rVV10 gives BaB6 (Pm-3m, No. 221) a computed electronic band gap of 0.0 eV.
r²SCAN predicts that LaIr3 (R-3m) has a volume of 19 Å³/atom.
LDA predicts that tremolite (Ca2Mg5Si8O24H2) has an E_f of -3.1 eV per atom. In the lab, it shows a formation enthalpy of -12302 kJ/mol, or -3.1099 eV/atom (tremolite, 298 K, mostly phase equilibria).
r2SCAN+D3 predicts that L12 Rh3Nb has a unit cell dimension a of 3.849 angstrom. Experimentally, it has a = 3.865 Å (diffraction).
r2SCAN+D3 gives K2SiO3 (P2_1/c, No. 14) an E_f of -2.6 eV per atom. In the lab, K2SiO3 (phase not stated) shows a formation enthalpy of -1548.1 kJ/mol, or -2.6741 eV/atom (single crystal, 298.15 K, HF solution calorimetry).
HSE06 gives Ta2Ba3Se9 (P2_1/c, No. 14) an E_f of -1.4 eV per atom.
HSEsol gives Fe2Ge3 (P-4c2, No. 116) a computed E_g (direct) of 0.37 eV.
r2SCAN+rVV10 predicts that fergusonite NbLaO4 (C2/c, No. 15) has a static ε_r of 23. As measured, it has a static permittivity of 19.3 (ceramic, microwave frequency).